First-principles data

Within GGA-PBE, a neutral Hf vacancy in HfGeO4 (Cmmm) (24-atom cell) is found to have a mean outward shift of the defect site's first shell of neighbours of 0.124 Å and a largest shift of a host atom of 0.215 Å.
Within SevenNet-l3i5 (machine-learned potential), MgSnZn₈O₁₀ (P4̄, No. 81) is found to have a volume of 13.0 Å³/atom.
Within PBE+D3(BJ), InGa₄Sb₅ (112̄0) (R3m, No. 160) (8.9 Å film) is found to have a calculated smallest direct gap of 0.893 eV.
Within LDA, PtZnAl₄ (100) (I422, No. 97) (6.1 Å film) (remark: doubtful) is found to have a density of states within about 0.2 eV of the Fermi level of 0.551 states/eV per atom.
Within GGA-PBE, Nb(Hf) in HfTiC₂ (R3̄m, No. 166) (25% Nb) is found to have a density of states within about 0.4 eV of the Fermi level of 0.193 states/eV per atom.
RhSi (P2₁/c, No. 14) was studied in GGA-PBEsol (remark: doubtful: it includes the strain energy of another functional's geometry), where its formation energy equals -0.87 eV/atom. As measured, RhSi (P213) has a formation enthalpy of -122.17 kJ/mol.
Neutral Va(N) (next to 4 B) in AlB₂N₂P (Imm2, No. 44) (30-atom cell, from the pure elements) was studied in MACE-MPA-0 (machine-learned potential), where its formation energy equals 2.83 eV.
Within GGA-PBE, TiMoNi₄ (C2/m, No. 12) is found to have a density of states within about 0.2 eV of the Fermi level of 0.677 states/eV per atom.
Within GFN1-xTB (tight binding), In5B2AlP8 (Pm) is found to have a highest zone-centre vibration of the computed cell of 598.3 cm⁻¹.
β-Ga₂O₃ (001) (16.9 Å film) was studied in r²SCAN, where its ionization potential equals 7.06 eV.
Within r²SCAN, Bi₂O₂Se (I4/mmm, No. 139) (remark: doubtful: it includes the strain energy of another functional's geometry) is found to have a formation energy of -1.05 eV/atom. Experiment gives it a formation enthalpy of -438 kJ/mol (give or take 0.035, at 298 K, from decomposition pressures).
Within rev-vdW-DF2, GeSb₂Te₄ (R3m, No. 160) is found to have a calculated widest gap near the Fermi level of 0.221 eV and a calculated gap between filled and empty levels of 0.221 eV.
Neutral Va(P) (next to 3 Mo and 3 Ta) in TaWMoP₃ (P3m1, No. 156) (24-atom cell) was studied in r²SCAN, where its density of states within about 0.4 eV of the Fermi level equals 0.491 states/eV per atom.
Ba₂HfTaO₆ (P4/mmm, No. 123) was studied in GGA-PBEsol (remark: doubtful: it includes the strain energy of another functional's geometry), where its formation energy equals -3.33 eV/atom.
Within SevenNet-0 (machine-learned potential), SrMgO₄ (P2₁/c, No. 14) is found to have a volume of 12.4 Å³/atom.
SnGe (Pmma, No. 51) was studied in GGA-PBEsol, where its volume equals 28.6 Å³/atom.